Calculations on rhombohedral Y3LuO6 (R3) with MACE-MPA-0+D3(BJ) (machine-learned potential) yield a cell volume per atom of 14.3 Å^3/atom. Calculations on the (0 0 1) facet of cubic YB12 (yttrium dodecaboride) (Fm-3m) (7.5 Å thick layer) with PET-OMAD-S (machine-learned potential) yield a surface formation energy of 3.35 J/m². Calculations on cubic ordered Zn0.25Cd0.75Te (P-43m) with bond-order (force field) yield a ZnTe–CdTe mixing energy (F-43m endmembers as reference) of 10.14 meV per atom. With rev-vdW-DF2, we obtain for hexagonal NbWSe2Te2 (P-6m2) (remark: doubtful) a density of states within about 0.4 eV of the Fermi energy of 0.501 states/eV per atom. Calculations on the (1 1 0) orthorhombic ordered K0.5Na0.5LiTe surface (Pmma) (9.3 Å thick layer) with HSE06 yield a calculated E_g (direct) of 2.821 eV. Calculations on the (0 0 1) anti-rutile dititanium nitride surface (7.5 Å thick layer) with PBE yield a density of states within about 0.2 eV of the Fermi energy of 0.942 states/eV per atom. Calculations on the (11-20) surface of LaCu2 (P6/mmm) (6.4 Å film) with SevenNet-0 (machine-learned potential) yield a surface formation energy of 0.95 J/m². With PBE+D3(BJ), we obtain for Janus SnSSe a cell volume per atom of 23.9 Å^3/atom. Calculations on neutral Ge on the Sb site in trigonal ScGe2SbTe5 (P3m1) (36-atom supercell, elemental reference states) with rVV10 yield an E_f of -0.06 eV. Calculations on the (1 0 0) tetragonal YZnAsO surface (P4/nmm) (5.9 Å thick layer) with PBE yield a calculated band gap of 0.36 eV. Experimentally, bulk YZnAsO (P4/nmm) has a band gap of 1.9 eV (optical). Calculations on w-indium nitride with PBE yield a calculated widest gap in the density of states around E_F of 0.205 eV and a calculated energy separation between the highest filled and lowest empty states of 0.000 eV. When it is measured, the band gap is 0.7 eV (photoluminescence). With PBE, we obtain for the (11-20) hcp nickel surface (7.5 Å thick layer) a magnetic moment per atom of 0.68 μB per atom. With LDA, we obtain for tetragonal Y6GaC2Pb (P4/mmm) a density of states within about 0.4 eV of the Fermi energy of 0.298 states/eV per atom. Calculations on a (110) surface slab of TiFe (about 8 Å thick, with ruthenium in place of the outermost iron) with rev-vdW-DF2 yield an E_vac − E_F of 4.98 eV. Calculations on the (0 1 0) monoclinic Ni2Cu3Al5 surface (Cm) (4.0 Å thick layer) with PW91 yield a calculated band gap of 0.00 eV. With SevenNet-0+D3(BJ) (machine-learned potential), we obtain for the (1 1 1) cubic Mg2OsH6 surface (Fm-3m) (11.5 Å thick layer) a surface formation energy of 0.71 J/m². With PBE, we obtain for the (0 1 0) rhombohedral ordered PbS0.2Se0.4Te0.4 surface (R3m) (6.6 Å thick layer) a calculated E_g (direct) of 0.689 eV. With PBEsol, we obtain for the (100) surface of TiMo2RuN2 (Imm2) (8.3 Å film) an E_vac − E_F of 4.09 eV. Calculations on a sheet of Ge2Bi3SbTe8 (Pm) (1 layer) with rev-vdW-DF2 yield a formation energy per atom of -0.12 eV atom⁻¹. Calculations on In substituting for Mo (site 1 of 2) in MoSSe (P-1) (1 in 8) with vdW-DF-cx (remark: doubtful) yield a net magnetic moment of the simulation cell (spin only) of 0.461 Bohr magnetons and a maximum atom-resolved spin moment of 0.125 Bohr magnetons. With LDA, we obtain for a 2D sheet of monoclinic ordered Sn0.5Ge0.5Se2 (P2/m) (2L) (remark: doubtful) a density of states within about 0.2 eV of the Fermi energy of 0.133 states/eV per atom. Calculations on a Mo substitutional on Fe in trigonal Fe2Ni (P-3m1) (substitution level 1/18) with PBE (remark: doubtful) yield a density of states within about 0.4 eV of the Fermi energy of 1.208 states/eV per atom, a DOS spin polarization near E_F of -47.39 %, a net magnetic moment of the simulation cell (spin only) of 46.58 Bohr magnetons and a maximum atom-resolved spin moment of 2.558 Bohr magnetons. Calculations on the (10-10) surface of InAlS3 (R-3) (5.5 Å film) with HSE06@PBE yield an electron affinity (EA) of 4.33 eV. With PBE, we obtain for neutral C on the Si site (site 2 of 3) in trigonal V2Si3C5 (P3m1) (40-atom supercell, elemental reference states) an E_f of 3.68 eV. Calculations on the (10-10) kagome iron germanide surface (11.3 Å thick layer) with PBEsol yield an average nearest-neighbour interatomic distance of 2.409 angstrom, a slab thickness between the outermost nuclei of 9.686 angstrom and a minimum atomic pair distance r_min of 2.391 angstrom. Calculations on orthorhombic Zr3Cu2Pd2Si2 (Amm2) with PBEsol yield a cell volume per atom of 15.8 Å^3/atom. With PBE, we obtain for a Sb substitutional on Te in rhombohedral ordered Sn0.5Ge0.5Se0.5Te0.5 (R3m) (substitution level 1/7) a unit-cell parameter a of 4.219 angstrom, a cell length c of 21.93 angstrom, a ⟨d⟩ from the doped site to its 3 NNs of 2.801 angstrom and a change in average atomic volume of -1.861 %. Calculations on a 2D sheet of tetragonal ordered AlSb0.5As0.5 (P4mm) (3L) with PBE+D3(BJ) (remark: doubtful) yield an E_vac − E_F of 4.28 eV. With optB88-vdW, we obtain for the (0 0 1) cubic ZnSb2 surface (Pa-3) (13.1 Å thick layer) an E_vac − E_F of 4.67 eV. With WC, we obtain for the (0001) surface of CoTiO3 (R-3) (13.8 Å film) (remark: doubtful: it includes the strain energy of another functional's geometry) a surface formation energy of 1.16 J/m². Calculations on a neutral Ge vacancy in MgZnGeO4 (I212121) (28-atom cell) with HSE06@PBE yield a calculated energy separation between the highest filled and lowest empty states of 2.362 eV, a net magnetic moment of the simulation cell (spin only) of 4 Bohr magnetons and a maximum atom-resolved spin moment of 0.480 Bohr magnetons. Calculations on monoclinic ordered Hf0.5Zr0.25Ti0.25O2 (Pm) with PBEsol yield a calculated widest gap in the density of states around E_F of 3.024 eV and a calculated energy separation between the highest filled and lowest empty states of 3.024 eV.